First-principles data

formula  symmetry  system  method  remark  result  experimental value
Zn₈Ag₃Sc  P3m1, #156  -  vdW-DF2  doubtful  mixing enthalpy with respect to P63/mmc ScZn₂ and P63/mmc AgZn₂ -22.83 meV per atom  -
CoIrTa  P6₃/mmc, #194  -  DFT-r2SCAN  -  DOS within ~0.2 eV of EF 0.697 states/eV per atom  -
Re₆Ta₅Si  Cmmm, #65  -  DFT-r2SCAN  -  DOS within ~0.4 eV of EF 0.404 states/eV per atom  -
Al₅RhNi₄  P4/mmm, #123  -  DFT-PBEsol  -  calculated bandgap 0.00 eV  -
TiSiC₂  Pmc2₁, #26  -  r²SCAN+rVV10  -  calculated largest energy gap near the Fermi level 0.794 eV; calculated energy gap between occupied and unoccupied states 0.794 eV  -
VMo4Si10  I4/mmm  Sb substituting for Si (site 5 of 5), 10% Sb  r²SCAN+rVV10  -  DOS within ~0.4 eV of EF 0.165 states/eV per atom  -
AlSc₂YO₆  R3, #146  v_Sc[0] center (site 2 of 2), supercell of 40 atoms  HISS  -  calculated largest energy gap near the Fermi level 4.171 eV; calculated energy gap between occupied and unoccupied states 2.631 eV; net spin magnetic moment per cell 3 Bohr magnetons; largest single-site spin moment (m_max) 0.563 Bohr magnetons  -
Ag₃Rb₂CsSb₂  R3̄m, #166  -  PBEsol+D3(BJ)  -  calculated bandgap 1.25 eV  -
InGaSeTe  P3m1  -  rVV10  doubtful: it relaxed to a cell whose proportions differ from the given one's by over 8%  harmonic mean of the directional hole effective masses 0.142 m_0; Voigt–Reuss–Hill shear modulus 14.11 GPa; Hill Young's modulus EH 36.16 GPa; single-crystal elastic constant C11 58.74 GPa; single-crystal elastic constant C12 16.61 GPa  -
Hg₄Mg₂SeS₅  P1, #1  -  DFT-HSE06  -  harmonic mean of the directional hole effective masses 0.326 m_0; mixing enthalpy with respect to Cm MgHg₂S₃ and Cm MgHg₂Se₃ 5.405 meV per atom  -
Rh₅Fe₄Mg (110)  P4/mmm, #123  8.4 Å thick film  DFT-PBEsol  -  DOS within ~0.2 eV of EF 0.782 states/eV per atom; spin polarization near the Fermi level -27.76 %; largest single-site spin moment (m_max) 3.227 Bohr magnetons  -
In2AlSb3  Pmmn  (010) surface, 11.7 Å film  DFT-PBEsol  doubtful  DOS within ~0.2 eV of EF 0.335 states/eV per atom  -
ZrHf₄SSe₉  P3m1, #156  Zr_Hf[0] center (site 4 of 4), relative to the pure elements, supercell of 45 atoms  MACE-MPA-0+D3(BJ) (machine-learned potential)  -  formation energy 0.07 eV  -
Np₄SO₃  Pm3̄m, #221  -  DFT-HSE06  doubtful  calculated bandgap 0.00 eV  -
CoCr2Se4  C2/m  (001) surface, 5.4 Å film  PBEsol+DMFT  doubtful: the cells may differ in a second way, such as a distortion that only some of them made, so their differences needn't come from the stated change  highest long-lived on-site d-electron moment in the paramagnetic (PM) phase 0.985 Bohr magnetons; largest instantaneous d-shell moment m_inst 2.049 Bohr magnetons  -
ordered Fe₃Si₀.₅Ge₀.₅  P4/mmm, #123  -  MS2  -  largest single-site spin moment (m_max) 2.531 Bohr magnetons  -
GaCo₄Mn₃ (100)  I4/mmm, #139  9.9 Å thick film  DFT-HSE06  -  DOS within ~0.2 eV of EF 0.255 states/eV per atom; spin polarization near the Fermi level 0.70 %; largest single-site spin moment (m_max) 3.983 Bohr magnetons  -
Au₂ScMgSi₂  Amm2, #38  Al_Si center, sublattice concentration 1/8  DFT-HSE06  -  DOS within ~0.4 eV of EF 0.284 states/eV per atom  -
AuKC₂  C2/m, #12  -  DFT-r2SCAN  -  cell volume per atom 23.5 Å³ per atom  -
Al₂Ga₃Y (112̄0)  P3̄m1, #164  6.8 Å thick film  r²SCAN+SOC  doubtful  DOS within ~0.2 eV of EF 0.410 states/eV per atom  -
CuGeAsS  R3m  (11-20) surface, 5.7 Å film  r²SCAN+SOC  doubtful: it includes the strain energy of another functional's geometry  surface energy per unit area 0.65 J m⁻²  -
SrRhSn  P4/nmm  -  PET-OMAD-S (machine-learned potential)  without LO-TO splitting  highest phonon wavenumber at q = 0 (without LO–TO splitting) 194 cm^-1  -
CuAl2-type diiron boride  -  -  DFT-PBEsol  -  DOS within ~0.4 eV of EF 0.875 states/eV per atom; spin polarization near the Fermi level -4.61 %; largest single-site spin moment (m_max) 1.690 Bohr magnetons  ordered moment 1.9 μB (tetragonal CuAl2-type, for Fe)
TiSi6C7  Imm2  -  PET-MAD-S 1.6 (machine-learned potential)  -  Voigt–Reuss–Hill shear modulus 141.3 GPa; Hill Young's modulus EH 345.0 GPa; Poisson's ratio (Voigt–Reuss–Hill average) 0.221  -